- trigonal Mn2SeTe [P3m1]: DFT (LDA) (remark: not the ground state; without LO-TO splitting) highest-frequency Γ mode without LO–TO splitting 229 cm⁻¹
- monoclinic C2H3AgClN [P21/m]: vdW-DF-cx computed band gap E_g 3.11 eV
- Cr7Sn [Pm-3]: hybrid DFT (HSE06) enthalpy of formation 1.20 eV atom⁻¹
- orthorhombic PtPd3 [Cmmm]: PBEsol+SOC density of electronic states g(E) within roughly 0.2 eV on either side of the Fermi level 1.824 states/eV per atom
- monoclinic C4H9N7 [P21/m], 8 GPa: HSEsol computed minimum direct energy gap 5.657 eV
- In4Al2N3Sb3 [P3m1], at 1.5 GPa: SCAN density of electronic states g(E) within roughly 0.4 eV on either side of the Fermi level 0.335 states/eV per atom
- Sb [Im-3m], at 2 GPa: DFT-PBEsol computed band gap E_g 0.00 eV; vs measured: Sb (amorphous) at ambient pressure: band gap 0.1 eV
- NiAs-type titanium monoantimonide [P63/mmc]: DFT (r2SCAN) density of electronic states g(E) within roughly 0.2 eV on either side of the Fermi level 0.766 states/eV per atom
- tetragonal EuCuAs [I41md]: DFT (r2SCAN) net spin moment 2.33 μB per atom; vs measured: EuCuAs (hexagonal BeZrSi-type, P63/mmc): saturation moment per atom 2.347 μB (single crystal, in a saturating field, 2 K, magnetometry)
- tetragonal CuFe2CoNi [P4mm]: DFT-PBEsol net spin moment 1.38 μB per atom
- VPt3Zn2 [P4/mmm], -1.6% biaxial strain in the (001) plane: DFT-PBEsol density of electronic states g(E) within roughly 0.2 eV on either side of the Fermi level 0.484 states/eV per atom, strain-induced change in total energy 7.723 meV/atom, average in-plane stress (σ_xx + σ_yy)/2 (tensile > 0) -5.649 GPa
- orthorhombic WTiSi2 [Pmn21], (010)-plane biaxial strain: -3.6%, cell clamped out of plane: DFT-PBEsol density of electronic states g(E) within roughly 0.2 eV on either side of the Fermi level 0.564 states/eV per atom, strain-induced change in total energy 59.23 meV/atom, average in-plane stress (σ_xx + σ_yy)/2 (tensile > 0) -19.73 GPa
- tetragonal RuNi5Cu4 [P4/mmm]: DFT-PBEsol computed band gap E_g 0.00 eV
- tetragonal LiCd2AlTe4 [I-42m]: DFT-PBEsol second-order elastic constant C13 29.69 GPa, second-order elastic constant C33 44.54 GPa, second-order elastic constant C44 19.13 GPa, VRH Poisson's ratio 0.330, speed of sound (longitudinal, polycrystalline) 3.231 km s⁻¹, polycrystalline shear wave velocity 1.628 km s⁻¹
- monoclinic Sn3C4 [C2/m]: DFT (r2SCAN) density of electronic states g(E) within roughly 0.4 eV on either side of the Fermi level 0.065 states/eV per atom
- monoclinic Cs2CdSnTeSe3 [Cm], at the lattice parameters of Cs2ZnSnTeSe3: DFT-PBEsol computed minimum direct energy gap 1.655 eV